Calculated properties

Calculations on trigonal Mg2Ga2Te5 (P-3m1) with HSE06+D3 yield a volume of 28.1 Å³ per atom.

With r2SCAN+rVV10, we obtain for orthorhombic Sr2PtGe (Cmcm) a shear modulus of 24 GPa and a Young's modulus of 63 GPa.

With DFT (r2SCAN), we obtain for Ba2Pd5Ge4 (Cmce) a net moment of 0.00 μB per atom.

Calculations on rhombohedral MnCo5Ga4 (11-20) (R-3m) (slab: large) with DFT (r2SCAN) yield an adsorption energy of C by r2SCAN of 1.979 eV, an adsorption energy of CH3 by r2SCAN of 0.28 eV and an adsorption energy of C less that of CH3 by r2SCAN of 1.70 eV.

With hybrid DFT (HSE06), we obtain for GaTeBr (Pnnm) a computed band gap of 2.92 eV.

In experiments on LiNbO3 (R3c), the optical gap is 3.8 eV (optical absorption). With hybrid DFT (HSE06), we obtain for ilmenite LN a computed band gap of 5.61 eV.

With DFT (r2SCAN), we obtain for tetragonal TiSn4O10 (P42/mnm) a density of 6.43 g/cm³, an energy above competing phases of 20 meV/atom and a cohesive energy of 5.22 eV/atom.

With r2SCAN+rVV10, we obtain for monoclinic ZrSi2O6 (C2/c) an energy of formation of -3.27 eV per atom.

Calculations on rhombohedral YBi7Ge6O24 (R3) with r2SCANh yield a computed band gap of 4.98 eV.

In experiments on Y2Ge2O7 (P41212), the volume is 13.02 Å³/atom (diffraction). Calculations on cubic pyrochlore yttrium pyrogermanate with DFT (r2SCAN) yield a volume of 11.1 Å³ per atom.

With DFT (r2SCAN), we obtain for orthorhombic LaSbS3 (Pnma) a net moment of 0.00 μB per atom.

With DFT (r2SCAN), we obtain for orthorhombic EuNb8O14 (Pbam) a bulk modulus of 192 GPa.

Calculations on monoclinic Ag12Zn12In11NbSe36 (Cm) with hybrid DFT (HSE06) yield a computed band gap of 0.70 eV.

Calculations on MgSeO3 (Pnma) with hybrid DFT (HSE06) yield a computed least direct gap of 5.92 eV.

With DFT (r2SCAN), we obtain for monoclinic NpRuGa2 (001) (P21/m) a surface energy of 1.18 J/m².

With MS2, we obtain for orthorhombic PtZnGa (Pnma) a density of 12.31 g/cm³ and a states at Fermi level of 0.24 per eV per atom.